Simulation summary

| Crystal | Symmetry | Case | Theory | Result | experimental value |
|---|---|---|---|---|---|
| CsRbNa2Cd2O4 | C2 | +2.4% biaxial strain in the (001) plane, other dimensions held | TM | calculated smallest direct gap 1.210 eV | - |
| SeO2Cl2 | Fdd2 | - | r2SCAN0 | calculated smallest direct gap 5.119 eV | - |
| GaIn2P2As | Cm | - | TASK | calculated smallest direct gap 1.474 eV | - |
| C4H10 | P21/c | -1.2% biaxial strain in the (001) plane | SCAN0 | calculated smallest direct gap 9.547 eV | - |
| BaLiBi | P63/mmc | - | TASK | calculated smallest direct gap 1.822 eV | - |
| 4H-zinc sulphide | P6_3mc | +0.5% equibiaxial strain in (11-20) | HSE06 | calculated smallest direct gap 3.309 eV; median energy of the optical transitions 7.665 eV; mean in-plane stress, positive in tension 0.643 GPa | unstrained ZnS (4H, P63mc): band gap 3.85 eV |
| Ba3MgTa2O9 | P-3m1 | at 3 GPa | HSE06 | calculated smallest direct gap 5.107 eV | - |
| Pb3Te2Br2 | C2/m | +1.5% equibiaxial strain in (001) | r2SCAN | calculated smallest direct gap 1.413 eV | - |
| Zr2TiHfO8 | C2 | - | HSE06+D3(BJ) | calculated smallest direct gap 4.780 eV | - |
| SnPtSSe3 | Pm | - | HSE06+D3 | calculated smallest direct gap 1.632 eV; shear modulus (Hill average) 23.19 GPa; Young's modulus (Hill average) 57.22 GPa; Poisson's ratio (Hill average) 0.234 | - |
| rhombohedral sulfur | - | P = 8 GPa | DSH | calculated smallest direct gap 2.728 eV | - |
| VPO5 | P42/mbc | - | GW (G0W0 from r2SCAN) | calculated smallest direct gap 3.982 eV | - |
| HgSn2C3N6 | C2/m | - | DD-r2SCANH | calculated smallest direct gap 2.867 eV | - |
| Al3ScN4 | P-43m | - | r2SCAN+SOC | calculated smallest direct gap 4.189 eV | - |
| Zn2CdMgS4 | R3m | - | HSE06 | calculated smallest direct gap 2.793 eV; hole mass (harmonic mean over directions) 0.587 m_e | - |
| wurtzite-stannite HgCu2GeS4 | Pmn2_1 | P = 12 GPa | LDA | calculated smallest direct gap 0.747 eV | HgCu2GeS4 (high-temperature orthorhombic, Pmn21) at ambient pressure: band gap 1.6 eV |
| thallium(I) fluoride | P6_3/mmc | - | HSE06 | calculated smallest direct gap 3.934 eV | - |
| KTO | Cmmm | - | HSE06 | calculated smallest direct gap 4.327 eV; hole mass (harmonic mean over directions) 2.038 m_e | KTaO3 (Pm-3m): smallest direct gap 4.35 eV (single crystal, spectroscopic ellipsometry) |
| ZnMg3S3Te | Pm | - | r2SCAN | calculated smallest direct gap 2.607 eV | - |
| Ti2CaBaO6 | Pmm2 | -1.2% equibiaxial strain in (100) | evGW@r2SCAN | calculated smallest direct gap 4.886 eV | - |
| RbN3 | R-3m | - | HSE06 | calculated smallest direct gap 5.529 eV | - |
| CuSrSeF | P4/nmm | -0.75% equibiaxial strain in (001) | HSE06 | calculated smallest direct gap 2.538 eV; median energy of the optical transitions 7.144 eV | CuSrSeF (P4/nmm): band gap 2.8 eV (film, UV-vis-NIR optical transmission) |
| VMgPO6 | Cm | - | B3PW91 | calculated smallest direct gap 4.226 eV | - |
| CaBa4Te5 | R-3m | +3% biaxial strain parallel to (0001), zero out-of-plane strain | vdW-DF | calculated smallest direct gap 2.685 eV | - |